1. rhenium chromium molybdenum oxide (Re$_2$CrMoO$_{12}$) (space group I4/mmm): r2SCAN meta-GGA (remark: doubtful: the cell and its end members may not have kept one structure) formation energy referenced to the P4/mmm phases of ReMoO$_6$ and ReCrO$_6$ -16.96 meV atom⁻¹
2. Al$_3$PAs$_2$ (space group Cm): r2SCAN meta-GGA (remark: doubtful) average electron effective mass 0.32 m_e
3. ordered InP$_{0.5}$As$_{0.5}$(11$\bar{2}$0) slab (space group R$\bar{3}$m), 5.9 Å thick film: MS2 electron work function 4.7 eV
4. silver indium bismuth antimonide (Ag$_6$In$_8$BiSb) (space group Cm): r²SCAN+rVV10 density of states N(E) averaged over approximately E$_F$ ± 0.4 eV 0.340 states/eV per atom, formation energy referenced to the Pm phases of Ag$_3$In$_4$Sb and Ag$_3$In$_4$Bi -1.933 meV atom⁻¹
5. LaNbN$_2$Cl$_2$ (space group R3m): optB88-vdW (remark: doubtful: it includes the strain energy of another functional's geometry) E$_{form}$ -1.8 eV/atom
6. cadmium mercury telluride (Cd$_5$HgTe$_6$) (space group P3m1), neutral vacancy on the Te sublattice (site 1 of 6), supercell size: 36 atoms, reference: pure elements: optB88-vdW (remark: doubtful: it includes the strain energy of another functional's geometry) defect formation enthalpy ΔH$_f$ 0.5 eV
7. 3R-NbS$_2$: rev-vdW-DF2 average volume per atom 19 A^3/atom
8. ordered W$_{0.5}$Mo$_{0.5}$N(11$\bar{2}$0) slab (space group P3m1), 8.8 Å thick film: DFT (PBE) average nearest-neighbor distance 1.993 angstrom, distance between the top and bottom atomic planes of the slab 7.682 angstrom, shortest interatomic distance 1.934 angstrom
9. KO3Cl, (010) film, about 11 Å thick: PBEsol+D3(BJ) theoretical VBM–CBM gap 5.1 eV
10. lanthanum iron silicide (LaFeSi) (space group P4/nmm): DFT (PBEsol) lattice constant a 4.046 angstrom, unit-cell parameter c 7.023 angstrom; vs expt.: a = 4.11, c = 7.16 Å (tetragonal layered 111-type, powder X-ray diffraction)
11. Ru(111) slab (space group Fm$\bar{3}$m), 10.9 Å thick film: DFT (PBEsol) E$_{surf}$ 2.7 J/m^2
12. sodium gold fluoride (NaAuF$_4$) (space group I4/mcm): DFT-LDA (remark: doubtful) theoretical largest energy gap near the Fermi level 1.930 eV